Simulation summary

[r²SCAN] 1T-TiSe2: √⟨v_F²⟩ = 3.85 10⁵ m/s, ħω_p,a = 2.31 eV, plasma frequency along the b axis = 2.31 eV, plasma frequency ωp along c = 0.89 eV
[r²SCAN] tetragonal V2C(210) surface in No. 136: work function φ = 4.3 eV
[r²SCAN] tetragonal AlTc3Mo2W in No. 131: B0 = 273 GPa
[r²SCAN] ScHf3 in P63/mmc: modulus of elasticity in shear = 61 GPa, E = 150 GPa
[Boltzmann equation in PET-MAD, on a structure that the potential relaxed and DFT didn't] InRhO3 in R3c, temperature: 300: isotropic average of the lattice thermal conductivity κl at 300 K from MLP-based BTE calculations = 24.49 W/m-K, largest principal value of the lattice thermal conductivity tensor at 300 K (machine learning interatomic potential, phonon BTE) = 24.98 W/m-K, phonon thermal conductivity κph in the direction where it is lowest, from the Boltzmann equation with an ML potential at 300 K = 23.51 W/m-K, κph anisotropy ratio (max/min, 300 K, MLFF + BTE) = 1.06, MLIP-BTE average κ_lat at 300 K with no isotope scattering = 24.52 W/m-K, MLIP-predicted mean relative line width of the phonon modes at 300 K from the Peierls-Boltzmann equation = 0.86 %
[r2SCAN+rVV10] tetragonal Al2GaTlAs4 in No. 121: B0 = 69 GPa
[HSE06] tetragonal Zn3CdSe4 in No. 121: computed energy band gap = 2.2 eV; vs experiment: Zn3CdSe4 (alloy, F-43m): band gap = 2.46 eV (film, 15 K, photoluminescence)
[r2SCAN+rVV10] orthorhombic Al2KCsO4 in No. 61: B0 = 77 GPa
[r²SCAN] tetragonal In3Ag8La in No. 141: density = 9.00 g cm⁻³, cohesive energy = 2.98 eV/atom, total density of states (TDOS) at EF = 0.512 per eV per atom
[r²SCAN] hexagonal Sr2BaSbN(10-10) surface in No. 194: IP = 2.6 eV
[r2SCAN+U] tetragonal CuRbO in No. 139: B0 = 31 GPa
[r2SCAN+U] rhombohedral Mn2MgF6 in No. 146: density = 3.39 g cm⁻³, E_compound − E_competing phases = 69 meV per atom
[r²SCAN] hexagonal In3CuRu2Zr3(30-32) surface in No. 189: work function φ = 4.1 eV
[r2SCAN+rVV10] tetragonal BiIn2P in No. 122: density = 6.29 g cm⁻³, E_compound − E_competing phases = 37 meV per atom, cohesive energy = 3.00 eV/atom, total density of states (TDOS) at EF = 0.00 per eV per atom
[r²SCAN] trigonal Cu2Li5Ge2 in No. 164: B0 = 45 GPa
[r²SCAN] rock-salt BaS in Fm-3m: density = 4.24 g cm⁻³, E_compound − E_competing phases = -330 meV per atom, cohesive energy = 4.92 eV/atom; vs experiment: density = 4.3 g/cm³ (cubic, 293 K), cohesive energy = 4.7 eV per atom (from formation heats)